Calculated properties

Q: What does DFT-PBE give for zinc-blende ZnO (+1.6% uniaxial strain along [111])?
A: The mean atomic volume is 12.4 A^3/atom.
When unstrained ZnO (P63mc) is measured, the volume is 11.90 Å³/atom (293 K, diffraction).

Q: What does DFT-PBEsol give for Ni<sub>2</sub>AuAg (Pmm2, orthorhombic) (-3% uniaxial strain along [100])?
A: The maximum distance from Ag to its first-shell neighbors is 2.731 Å and the mean strain normal to the load axis is 1.024 %.

Task: estimate the revPBE result for YSc<sub>4</sub>In<sub>3</sub>N<sub>8</sub> (Pm, monoclinic) (remark: doubtful: it includes the strain energy of another functional's geometry).
Answer: ΔH<sub>f</sub> -1.05 eV atom⁻¹

Q: What does DFT-PBE give for CrMoC2 (R-3m) (+2% biaxial strain in the (0001) plane, other dimensions held)?
A: The ⟨d<sub>NN</sub>⟩ is 2.138 Å, the shortest center-to-vertex distance in the Mo coordination polyhedron is 2.193 Å and the maximum distance from Mo to its first-shell neighbors is 2.193 Å.

Task: estimate the MACE-MPA-0 (machine-learned potential) result for LiRuZn<sub>2</sub> (Fm-3m, cubic).
Answer: bulk modulus B 91 GPa

Q: What does CHGNet 0.3.0 (machine-learned potential) give for Pt<sub>3</sub>TeO<sub>6</sub> (R3, rhombohedral) (remark: doubtful: it relaxed to a cell whose proportions differ from the given one's by over 8%)?
A: The mean atomic volume is 14.7 A^3/atom.

Task: estimate the DFT-PBE result for CaMn<sub>2</sub>As<sub>2</sub> (P-3m1, trigonal) (-2% biaxial strain in the (0001) plane).
Answer: maximum atom-resolved spin moment 3.516 μB, strain energy 6.366 meV/atom and mean in-plane normal stress in the tension-positive convention -2.292 GPa

Task: estimate the PET-OMat-S (machine-learned potential) result for TaTiN2 (Imm2).
Answer: VRH shear modulus G 201.9 GPa, Young's modulus E in the Hill approximation 494.1 GPa, ν<sub>VRH</sub> 0.224, polycrystalline longitudinal sound velocity 7.423 km s⁻¹, isotropic aggregate V<sub>S</sub> 4.429 km s⁻¹ and Debye temperature Θ<sub>D</sub> from the average sound velocity 669.5 K

Q: What does MACE-MPA-0 (machine-learned potential) give for Na<sub>4</sub>RuIrO<sub>6</sub> (C2, monoclinic) (remark: without LO-TO splitting)?
A: The highest-frequency Γ mode without LO–TO splitting is 474 cm⁻¹.

Q: What does MACE-MPA-0+D3(BJ) (machine-learned potential) give for CuAlTi2O6 (R3)?
A: The VRH shear modulus G is 78.74 GPa, the Young's modulus E in the Hill approximation is 209.0 GPa, the C11 is 350.0 GPa, the C12 is 189.2 GPa, the C13 is 118.6 GPa and the C33 is 286.8 GPa.

Task: estimate the PBEsol+D3(BJ) result for GaSb.
Answer: calculated E<sub>g</sub> 0.30 eV
In experiments on GaSb (F-43m), the band gap is 0.81 eV (zincblende, 4 K).

Task: estimate the HSE06@PBE result for Al<sub>2</sub>Zr<sub>2</sub>O<sub>7</sub> (C2/m, monoclinic) (at 12 GPa).
Answer: calculated smallest direct gap 5.413 eV